First-principles data

When ordered HgSe<sub>0.5</sub>Te<sub>0.5</sub> in P-4m2 (P-4m2 atomic arrangement with 33% mixed pairs) is calculated with r2SCAN meta-GGA, the volume is 33 Å³ per atom.

When TiAuZn2 in P4/mmm is calculated with MACE-MPA-0 (machine-learned potential), the volume is 16 Å³ per atom.

We ran DFT (PBEsol) on MgO<sub>3</sub>V in R-3 (ferromagnetically ordered) and found that its volume is 10 Å³ per atom. Experimentally, MgO3V (Cmmm) has a volume of 13.88 Å³/atom (diffraction).

We ran DFT (PBEsol) on ordered Sc<sub>2</sub>Te<sub>0.75</sub>Se<sub>2.25</sub> in C2 ((010) biaxial strain, ε = +1.5%) and found that its volume is 25 Å³ per atom.